Calculated properties

compound  symmetry  case  observed  functional  volume [Å³ per atom]
InAlO3  R3m, #160  -2.4% biaxial strain in the (0001) plane  -  DFT-PBE  10.9
fluorite-type LuH2  Fm-3m, #225  -  volume = 10.62 Å³/atom (diffraction)  revPBE  10.7